Calculated properties

LiMg2AlSe4 [I-4] / optB88-vdW / wavenumber of the lowest-lying optical phonon at the Brillouin zone centre (negative if imaginary) 86.88 cm-1
TiTaAl6 [P4/mmm] / DFT (PBEsol) / ρ_ph(300 K) in the ab plane 15.21 μΩ-cm / phonon-limited resistivity along the c axis at 300 K 19.25 μΩ-cm / total EPC strength λ 0.113 / mean free path of electrons at 300 K 17.39 nm
tetragonal TiIn3 [I4/mmm] / HSE12s / wavenumber of the lowest-lying optical phonon at the Brillouin zone centre (negative if imaginary) 79.48 cm-1
CrFeF6 [R-3] / CHGNet 0.3.0 (machine-learned potential) (remark: not the ground state) / atomic volume 13 Å³ per atom
hexagonal LuHfN [P-6m2] / DFT (PBEsol) / atomic volume 16 Å³ per atom
rutile SnO2 [P42/mnm], +0.8% uniaxial strain along [110] / LAK / calculated band gap 1.9 eV [observed: unstrained SnO2 (P42/mnm): band gap = 3.6 eV (bulk)]
InNbO4 [I-4m2] / DFT (PBEsol) / atomic volume 14 Å³ per atom [observed: InNbO4 (P2/c): volume = 11.96 Å³/atom (diffraction)]
rhombohedral ordered In0.2Al0.8P0.4Sb0.6 [R3m] / PET-OMat-S (machine-learned potential) / G_VRH 27.55 GPa / Young's modulus (Voigt–Reuss–Hill average) 70.43 GPa / elastic constant C11 89.79 GPa / elastic constant C12 33.32 GPa / elastic constant C13 29.98 GPa / elastic constant C33 111.7 GPa
monoclinic C3BrN [P21/m] / HSE06+D3 / shortest center-to-vertex distance in the C coordination polyhedron 1.160 angstrom / longest C bond length in the first coordination shell 1.357 angstrom
In6P3AsSb2 [P3m1] / SG4 / wavenumber of the lowest-lying optical phonon at the Brillouin zone centre (negative if imaginary) 19.42 cm-1
monoclinic CsTlSe [C2/m] / HSE06 hybrid DFT / calculated band gap 1.9 eV
orthorhombic ordered SnSe0.5Te0.5 [Pmmn], on the lattice of Pb2SeTe / WC / mean density of states in a window of roughly ±0.2 eV centred on E_F 0.102 states/eV per atom
GeSi10C [P3m1], +1.5% biaxial strain in the (11-20) plane, other dimensions held / MACE-MPA-0 (machine-learned potential) / energy difference ΔE with respect to the unstrained lattice 5.017 meV/atom / average of the two in-plane principal stresses (tension taken as positive) 2.723 GPa
rhombohedral CuCNTe [R3m] / WC / harmonic average of the effective mass of holes over crystal directions 0.351 m_0
Ga7P5As2 [R3m] / HSE06 hybrid DFT / calculated smallest direct gap 1.974 eV
tetragonal PbHg2ZnS4 [I-42m] / DFT (PBEsol) / bulk modulus 56 GPa